Simulation summary

AuBiSe2 (space group P3m1, no. 156) was studied in PBEsol, where its volume equals 29 Å³/atom.

Hg5S3SeTe (space group R3m, no. 160) ((0001)-plane biaxial strain: -3%) was studied in CHGNet 0.3.0 (machine-learned potential), where its volume equals 29 Å³/atom.

MnCo2Ni (space group P4mm) was studied in WC (remark: doubtful: it includes the strain energy of another functional's geometry), where its energy of formation equals 0.1 eV/atom.

Within PBEsol, MgZn5O6 (space group P3m1, no. 156) (under uniaxial strain of +3% in the [1-100] direction, other dimensions fixed) is found to have a mean distance to the nearest neighbour of 1.994 Å, a shortest distance from O to its first shell of neighbours of 1.983 Å and a longest distance from O to its first shell of neighbours of 2.004 Å.

Within HSE06@PBE, ZrHf2O6 (space group C222, no. 21) is found to have a calculated smallest direct gap of 6.154 eV.

Within Stillinger-Weber (force field), Zn6SSe5 (space group Cm, no. 8) is found to have a bulk modulus of 70 GPa.

Within GFN1-xTB (tight binding), SnGeSi4N8 (space group Pm) (+1.5% biaxial strain in the (001) plane) is found to have an energy relative to the unstrained cell of 4.246 meV/atom and a mean in-plane stress, positive in tension of 3.895 GPa.

Ta2NbWAl12 (space group Pmmm) was studied in optB88-vdW, where its density of states within about 0.4 eV of the Fermi level equals 0.236 states/eV per atom.

RhCuAl4 (space group I422, no. 97) (uniaxial strain ∥ [001]: +2%) was studied in PBEsol, where its volume equals 15 Å³/atom.

Within r2SCAN, SnPbSeTe (space group P4/mmm) (-1.5% uniaxial strain along [001]) is found to have a volume of 31 Å³/atom.

WSSe (space group Pm, no. 6) ((001)-plane biaxial strain: -3.6%) was studied in HSE06@PBE, where its calculated smallest direct gap equals 1.425 eV. Experimentally, WSSe (alloy, P63/mmc) has an optical gap of 1.77 eV (1 layer, micro-photoluminescence peak).

Sc5AlN6 (space group C2/m, no. 12) (under uniaxial strain of +1% in the [100] direction, other dimensions fixed) was studied in PBE, where its calculated band gap equals 0.2 eV.

Within PBEsol, PbCuS2 (space group P4/mmm, no. 123) is found to have a volume of 20 Å³/atom.

Within PBE+D3, SnC2O6 (space group C222, no. 21) (remark: doubtful: it includes the strain energy of another functional's geometry) is found to have an energy of formation of -0.8 eV/atom.

ordered WS1.25Te0.75 (space group Pm, no. 6) (at 1 GPa) was studied in PBE+D3(BJ), where its volume equals 20 Å³/atom.

Within PBE+D3, Ca2HgGa2O6 (space group R-3m, no. 166) (remark: doubtful: it includes the strain energy of another functional's geometry) is found to have an energy of formation of -1.6 eV/atom.

SnZn2O3 (space group Cm, no. 8) was studied in SevenNet-0 (machine-learned potential), where its volume equals 16 Å³/atom.

Within PBE, PtCuAl2 (space group P3m1) is found to have a volume of 15 Å³/atom.

Within PBEsol, λ-Ta2O5 (space group Pbam) (at 10 GPa) is found to have a volume of 12 Å³/atom. As measured, Ta2O5 (Pmmm) at ambient pressure has a volume of 12.73 Å³/atom (diffraction).

ordered Al0.75Ga0.25N (space group Pm-3m, no. 221) (at 12 GPa) was studied in PET-OMat-S (machine-learned potential), where its lowest optical phonon at the zone centre (negative if imaginary) equals 222.0 cm⁻¹.

zinc-blende GaP (space group F-43m) (+1% uniaxial strain along [110]) was studied in GFN1-xTB (tight binding), where its volume equals 23 Å³/atom. Experiment gives unstrained GaP (F-43m) a volume of 20.24 Å³/atom (diffraction).

wurtzite indium monophosphide was studied in PET-MAD-S 1.6 (machine-learned potential), where its shear modulus (Hill average) equals 29.77 GPa, its Young's modulus (Hill average) equals 77.51 GPa, its elastic constant C11 equals 108.0 GPa, its elastic constant C12 equals 49.76 GPa, its elastic constant C13 equals 35.67 GPa and its elastic constant C33 equals 128.8 GPa. In experiments on InP (F-43m), the shear modulus is 34.3 GPa (isotropic average of measured elastic constants) and the Young's modulus is 86 GPa.

MoS2 (space group P21/m) was studied in LAK, where its calculated band gap equals 0.0 eV.

Within LDA, YReOs2Si2 (space group Cmmm) (at 1.5 GPa) is found to have a density of states within about 0.2 eV of the Fermi level of 0.716 states/eV per atom.